Computed values

According to DFT-r2SCAN, the point defect Ta(Sr) in rhombohedral Pt₉Ca₂Sr [R3̄m, rhombohedral] (sublattice concentration 1/4) has an a of 5.409 Å, a lattice constant c of 26.41 Å, an average bond length at the dopant site (20 nearest neighbors) of 3.435 Å and a volumetric strain based on volume per atom of 0.000 %.
In the lab, Mg2TiO4 (P4122) shows a = 5.974, c = 8.414 Å (tetragonal qandilite, low-temperature form synthesized at 773 K). At the DFT-r2SCAN level, Mg2TiO4 [P4122] shows an a of 5.974 Å and a lattice constant c of 8.392 Å.
In the lab, MoAs2 (C2/m) shows a = 9.064, c = 7.718 Å (monoclinic, single crystal, X-ray diffraction, on the paper's own axes). According to DFT-r2SCAN, MoAs2 [C2/m] has an a of 9.071 Å, a unit-cell edge length b of 3.325 Å, a lattice constant c of 7.741 Å, a D_calc of 8.023 g cm⁻³, an average nearest-neighbor distance of 2.544 Å and a lattice angle β of the conventional cell of 119.4 deg.
At the DFT-r2SCAN level, the point defect Pb(Bi) in monoclinic BiLa₄AsSe₂ [P2/m, monoclinic] (x_Pb = 25%) shows an a of 7.647 Å, a unit-cell edge length b of 4.444 Å, a lattice constant c of 7.729 Å, an average bond length at the dopant site (6 nearest neighbors) of 3.173 Å and a volumetric strain based on volume per atom of 0.097 %.